First-principles data

## SrCuSF (space group P4/nmm, tetragonal)
optB88-vdW results
average volume per atom: 17.0 Å³ per atom
observed: volume = 16.94 Å³/atom (diffraction)

## Cu2ZnSnSe3Te (space group Cm), +2.4% biaxial strain in the (001) plane
HSE06 results
remark: doubtful
calculated energy gap: 0.53 eV

## Na3H2F (space group P-3m1, trigonal)
TASK results
electron effective mass: 0.58 m₀

## MgAu2ZnSn (space group P3m1, trigonal)
r²SCAN+SOC results
remark: doubtful
DOS within ~0.2 eV of E_F: 0.229 states/eV per atom

## CsRbSeF6 (space group P3m1, trigonal)
PBEsol results
remark: without LO-TO splitting
highest Γ-point phonon frequency: 517 1/cm

## Na2AuF (space group R-3m, rhombohedral)
PBEsol results
incompressibility: 47 GPa

## CdBi2Te2Se2 (space group C2, monoclinic)
PET-OMat-S (machine-learned potential) results
Hill shear modulus: 9.21 GPa
aggregate Young's modulus Y (VRH): 23.99 GPa
Voigt-Reuss-Hill Poisson ratio ν_VRH: 0.302
polycrystalline longitudinal elastic wave velocity v_l: 2.189 km/s
v_t (polycrystal): 1.167 km/s
Debye temperature from elastic constants: 120.9 K

## Mo4Cu (space group I4/m)
EAM (force field) results
average volume per atom: 15.3 Å³ per atom

## Ti3Fe2Zn (space group P4/mmm)
BLYP results
calculated energy gap: 0.00 eV

## Ti4NbCo3 (space group P4/mmm, tetragonal)
PBEsol results
remark: without LO-TO splitting
highest Γ-point phonon frequency: 288 1/cm

## RbAgSc2S4 (space group P-6m2, hexagonal), same cell size and shape as RbKSc2S4
DSH results
calculated minimum direct band gap: 3.512 eV

## Al3Co2 (space group P-3m1, trigonal)
AM05 results
formation energy from the elements: -0.42 eV/atom

## molybdenum mononitride (space group P63/mmc, hexagonal), under biaxial strain of -1.2% in the (11-20) plane
r2SCAN results
lowest Γ-point phonon frequency excluding acoustic modes (imaginary reported as negative): 117.1 1/cm

## caesium peroxide (space group Cmce, orthorhombic), [010] axis strained uniaxially by +2.25%
r2SCAN results
lowest Γ-point phonon frequency excluding acoustic modes (imaginary reported as negative): 35.45 1/cm
direction-averaged optical dielectric constant: 3.013
isotropically averaged refractive index n(λ → ∞): 1.736

## InGa2AlN2As2 (space group Pm, monoclinic), pressure: 6 GPa
LDA results
average volume per atom: 16.1 Å³ per atom

## Ba2CaO3 (space group C2/c, monoclinic), applied [001]–[010] shear of +2.4%
PBEsol results
lowest Γ-point phonon frequency excluding acoustic modes (imaginary reported as negative): 43.78 1/cm
direction-averaged optical dielectric constant: 4.070
isotropically averaged refractive index n(λ → ∞): 2.018

## NbMn4Pb (space group F-43m)
PBEsol results
average volume per atom: 13.4 Å³ per atom

## Pt3Cu2Ge (space group Cmmm)
PBEsol results
average volume per atom: 13.7 Å³ per atom

## CsKCd2OSe2 (space group Cm, monoclinic)
HSE06 results
ρ: 4.769 g cm⁻³
mean nearest-neighbor separation: 2.536 angstrom
length of lattice vector a: 13.28 angstrom
cell parameter along the b axis: 4.326 angstrom
unit-cell parameter c: 8.072 angstrom
lattice parameter β (conventional cell): 121.0 degrees

## MgPd3Pt2 (space group P-3m1, trigonal), same cell size and shape as MgPd3Ag2
r2SCAN results
DOS within ~0.2 eV of E_F: 0.850 states/eV per atom

## Eu3Mg2Cu2P4 (space group P-3m1, trigonal)
HSE06 results
lowest Γ-point phonon frequency excluding acoustic modes (imaginary reported as negative): 54.88 1/cm

## ScZr2Al (space group P4/mmm, tetragonal)
r2SCAN results
length of lattice vector a: 4.376 angstrom
unit-cell parameter c: 4.381 angstrom
ρ: 5.034 g cm⁻³
mean nearest-neighbor separation: 3.095 angstrom

## Se4O9 (space group R-3)
rVV10 results
Hill shear modulus: 18.48 GPa
aggregate Young's modulus Y (VRH): 47.79 GPa
elastic modulus C11: 95.97 GPa
elastic modulus C12: 27.69 GPa
elastic modulus C13: 15.28 GPa
elastic modulus C33: 54.55 GPa

## K2CdSiO4 (space group I-4)
r²SCAN+D3(BJ)-ATM results
remark: without LO-TO splitting
highest Γ-point phonon frequency: 885 1/cm

## Ge2Si (space group I41/amd, tetragonal)
MS2 results
average volume per atom: 21.8 Å³ per atom

## L12 FePd3 (space group Pm-3m, cubic), pressure: 7.5 GPa
r²SCAN+rVV10 results
net magnetic moment μ: 1.10 μB per atom
observed: FePd3 (Pm-3m) at ambient pressure: saturation moment per atom = 1.1 μB (magnetic induction)

## Ba2HFCl2 (space group P-4m2)
PBEsol results
Hill shear modulus: 20.17 GPa
aggregate Young's modulus Y (VRH): 52.36 GPa
elastic modulus C11: 74.04 GPa
elastic modulus C12: 24.52 GPa
elastic modulus C13: 33.43 GPa

## As3P (space group P-3m1, trigonal)
rVV10 results
formation energy from the elements: 0.05 eV/atom

## InAl3N2As2 (space group Cm, monoclinic)
PBEsol results
v_t (polycrystal): 2.497 km/s
Debye temperature from elastic constants: 327.9 K

## HfFeGa5 (space group P4/mmm), -3.6% uniaxial strain along [100], other dimensions held
r2SCAN results
remark: without LO-TO splitting
highest Γ-point phonon frequency: 342 1/cm

## Ge3C (space group P63mc, hexagonal)
r2SCAN results
length of lattice vector a: 3.611 angstrom
unit-cell parameter c: 12.14 angstrom
ρ: 5.571 g cm⁻³
mean nearest-neighbor separation: 2.129 angstrom

## Ti2BC (space group Amm2, orthorhombic)
rev-vdW-DF2 results
DOS within ~0.2 eV of E_F: 0.386 states/eV per atom
average electron speed at the Fermi level: 4.085 10⁵ m/s